Simulation summary

1. K4Mn3O6 [P-1]: PBE+U formation enthalpy -1.80 eV per atom
2. rutile TiO2 [P42/mnm]: GFN1-xTB (tight binding) calculated band gap 1.49 eV; vs observed: band gap = 3.0 eV (rutile, bulk)
3. zinc-blende NbN [F-43m]: HSEsol calculated band gap 0.00 eV; vs observed: NbN (δ, cubic, Fm-3m): band gap = 0 eV (a metal, no gap)
4. Li2NiIn [F-43m]: r2SCAN minimum optical phonon frequency ω_min at the Γ point (imaginary modes negative) 154.1 cm⁻¹
5. HfZrO4 [P-4m2]: PBE minimum optical phonon frequency ω_min at the Γ point (imaginary modes negative) 62.68 cm⁻¹
6. SiO2 [I41/amd]: r2SCAN atomic volume 8.5 Å3/atom; vs observed: SiO2 (P3121): volume = 12.62 Å³/atom (diffraction)
7. CdIn4As4S [R3m], biaxial ε_∥ = +1.5%, (10-10) plane: LDA energy difference ΔE with respect to the unstrained lattice 3.790 meV per atom, average in-plane stress (σ_xx + σ_yy)/2 (tensile > 0) 1.509 GPa
8. hexagonal perovskite RbNiCl3, biaxial ε_∥ = -2.25%, (0001) plane: PBE (remark: doubtful) orientationally averaged effective hole mass (harmonic average) 1.568 m₀
9. Sn2GePb [P3m1]: WC electronic DOS in a window of about ±0.2 eV centered on the Fermi energy 0.212 states/eV per atom, mean magnitude of the group velocity on the Fermi surface 4.147 10⁵ m/s
10. HfPtSe4 [P-3m1], biaxial ε_∥ = -1.5%, (0001) plane: rev-vdW-DF2 cell parameter a 3.680 Å, lattice parameter c 11.68 Å, density 8.358 g cm⁻³, average nearest-neighbor distance ⟨d_NN⟩ 2.590 Å, shortest Pt–neighbor distance in the first coordination shell 2.516 Å, maximum first-shell bond length around platinum 2.516 Å
11. In2AlGaS6 [Cm]: PBE atomic volume 21.7 Å3/atom
12. NaCl-type LaN: LDA formation enthalpy -1.57 eV per atom; vs observed: formation enthalpy = -316.9 kJ/mol, or -1.642 eV/atom (powder, 298 K, oxide melt solution calorimetry)
13. μ-Ta7Fe6: WC magnetic moment 0.49 μ_B/atom
14. CuAl5 [Pmmn], at 4.5 GPa: LDA electronic DOS in a window of about ±0.4 eV centered on the Fermi energy 0.387 states/eV per atom
15. Pt2NBr [P-4m2]: MACE-MPA-0 (machine-learned potential) (remark: doubtful: it relaxed to a cell whose proportions differ from the given one's by over 8%) minimum optical phonon frequency ω_min at the Γ point (imaginary modes negative) 53.95 cm⁻¹
16. Mg4Hg2SeSTe4 [C2]: HSE06 calculated band gap 1.73 eV
17. NiMo2 [I4/mmm], on the lattice of TiMo2: PBEsol electronic DOS in a window of about ±0.2 eV centered on the Fermi energy 1.630 states/eV per atom, free-carrier plasma energy averaged over all directions 4.161 eV, ħω_p,ab 4.034 eV, c-axis unscreened plasma energy 4.403 eV, ρ_0λ averaged over transport directions 8.581 10⁻¹⁶ Ω m², basal-plane ρλ 8.366 10⁻¹⁶ Ω m²
18. MoRu5 [Cm]: LDA cell parameter a 9.708 Å, cell length b 2.691 Å, lattice parameter c 6.328 Å, density 12.43 g cm⁻³, average nearest-neighbor distance ⟨d_NN⟩ 2.620 Å, β angle of the conventional unit cell 103.6 deg
19. K2Br3 [R-3c], at 8 GPa: r2SCAN (remark: doubtful) electronic DOS in a window of about ±0.2 eV centered on the Fermi energy 0.469 states/eV per atom
20. CdZn3O4 [P3m1]: PBE (remark: doubtful: it includes the strain energy of another functional's geometry) formation enthalpy -1.44 eV per atom
21. CdZn4S5 [R3m], +2% uniaxial strain along [0001]: PET-OMat-S (machine-learned potential) energy difference ΔE with respect to the unstrained lattice 2.782 meV per atom, longitudinal stress in uniaxial tension (+) or compression (−) 2.122 GPa
22. NaMgF3 [Pnma], biaxial ε_∥ = +2.25%, (001) plane: r2SCAN static dielectric constant κ 7.2
23. NiSi2 [Fm-3m]: GFN1-xTB (tight binding) (remark: without LO-TO splitting) highest-frequency Γ mode without LO–TO splitting 185 cm⁻¹
24. PdPt3Ge2Si2 [Pm]: MACE-MPA-0 (machine-learned potential) (remark: without LO-TO splitting) highest-frequency Γ mode without LO–TO splitting 339 cm⁻¹
25. matlockite-type CaFCl: PBE minimum optical phonon frequency ω_min at the Γ point (imaginary modes negative) 122.9 cm⁻¹, relative permittivity ε_r (electronic contribution, averaged over directions) 3.020, directionally averaged long-wavelength refractive index 1.738, optical birefringence (extraordinary minus ordinary) -0.032; vs observed: refractive index = 1.668 (at 589 nm, in the basal plane)
26. InAl2As3 [P3m1]: PBE orientationally averaged effective hole mass (harmonic average) 0.141 m₀
27. hexagonal GaTe: HSE06+D3(BJ) calculated band gap 0.73 eV; vs observed: GaTe (P63/mmc): smallest direct gap = 1.45 eV (film, optical transmission)
28. L12 LaPd3 [Pm-3m]: PBEsol C44 57.97 GPa, ν_H 0.318, polycrystalline longitudinal elastic wave velocity v_l 4.363 km s⁻¹, shear sound speed (polycrystalline) 2.254 km s⁻¹, Debye temperature from elastic constants 286.8 K
29. zinc-blende GaN: LDA atomic volume 11.1 Å3/atom; vs observed: GaN (P63mc): volume = 11.52 Å³/atom (diffraction)
30. CoZrSi2 [Pmn2_1]: PBE atomic volume 14.3 Å3/atom
31. PtAgCu [Imm2], at 3 GPa: PBEsol cell parameter a 2.744 Å, cell length b 3.690 Å, lattice parameter c 8.402 Å, density 14.31 g cm⁻³, average nearest-neighbor distance ⟨d_NN⟩ 2.656 Å, average of the 12 shortest interatomic distances from the Pt site 2.719 Å
32. Co4GaGe3 [Pmc2_1], at 6 GPa: WC electronic DOS in a window of about ±0.4 eV centered on the Fermi energy 0.791 states/eV per atom